Q: What does r²SCAN give for Pd₃YGe (space group P4mm, #99) (+1% biaxial strain in the (001) plane)?
A: The cell volume per atom is 18 Å^3/atom.

Task: estimate the SevenNet-l3i5 (machine-learned potential) result for Pb₃Sn₂Si₃ (space group P3m1, #156).
Answer: cell volume per atom 33 Å^3/atom

Q: What does rev-vdW-DF2 give for Sn3Pb3C4Ge2 (space group P3m1)?
A: The cell volume per atom is 22 Å^3/atom.

Task: estimate the PBE+D3(BJ) result for WReS4 (space group R3m).
Answer: cell volume per atom 17 Å^3/atom

Task: estimate the WC result for GaInSb₂ (space group P3m1, #156).
Answer: cell volume per atom 32 Å^3/atom

Q: What does LDA give for TiBi2S6 (space group Fdd2) (remark: doubtful: it relaxed to a cell whose proportions differ from the given one's by over 8%)?
A: The cell volume per atom is 28 Å^3/atom.

Task: estimate the GGA-PBE result for ZnHgSe₂ (space group P6₃mc, #186) (P3m1 order with 50% unlike pairs).
Answer: cell volume per atom 27 Å^3/atom

Q: What does PBE+D3 give for zinc-blende MgTe (at 3 GPa)?
A: The cell volume per atom is 31 Å^3/atom.
Experiment gives MgTe (P63mc) at ambient pressure a volume of 32.42 Å³/atom (diffraction).